Computed values

HSE gives the cesium iron oxide CsFeO₂ (space group I-42d, #122) a volume of 18.6 A^3/atom.

GGA-PBEsol predicts that the sodium holmium oxide NaHoO₂ (space group R-3m, #166) has a volume of 13.5 A^3/atom.

r²SCAN predicts that the neptunium iron boride NpFeB₄ (space group Pbam, #55) has a volume of 9.7 A^3/atom.

HSEsol gives rock salt magnesium selenide (space group Fm-3m, #225) a volume of 20.1 A^3/atom.

r2SCANh predicts that the lithium zinc aluminum sulfide Li₃ZnAlS₄ (space group P1, #1) has a volume of 18.6 A^3/atom.

GGA-PBE gives La6Al2As7 (space group R-3) a volume of 27.8 A^3/atom.

GGA-PBE predicts that RbGaSiO₄ (space group P6₃, #173) has a volume of 16.1 A^3/atom.

r2SCAN+U predicts that the samarium manganese oxide Sm₂MnO₄ (space group I4/mmm, #139) has a volume of 13.7 A^3/atom.

r2SCAN+U predicts that cobalt monoxide (CoO) (space group Cmc2₁, #36) has a volume of 11.9 A^3/atom. When CoO (Fm-3m) is measured, the volume is 9.71 Å³/atom (diffraction).

r²SCAN gives sodium hydroxide (NaOH) (space group P2₁3, #198) a volume of 10.1 A^3/atom. Experiment gives NaOH (P21/m) a volume of 10.98 Å³/atom (diffraction).

r²SCAN predicts that the rubidium palladium hydride RbPdH (space group Cmcm, #63) has a volume of 24.3 A^3/atom.

r2SCAN+U gives the cesium iron chloride Cs₃Fe₂Cl₉ (space group P-3m1, #164) a volume of 28.7 A^3/atom. In the lab, Cs3Fe2Cl9 (P63/mmc) shows a volume of 28.79 Å³/atom (diffraction).

r²SCAN predicts that the potassium silver magnesium fluoride K₂AgMgF₆ (space group P4/mmm, #123) has a volume of 14.6 A^3/atom.

r²SCAN gives TiTaFe3Si (space group P63mc) a volume of 12.9 A^3/atom.

HSE predicts that Pb₂Bi₂O₄Te (space group I4/mmm, #139) has a volume of 21.1 A^3/atom.

r2SCAN+U+rVV10 gives cesium hexachlorotungstate(V) (CsWCl₆) (space group C2/c, #15) a volume of 27.8 A^3/atom. In the lab, it shows a volume of 28.68 Å³/atom (diffraction).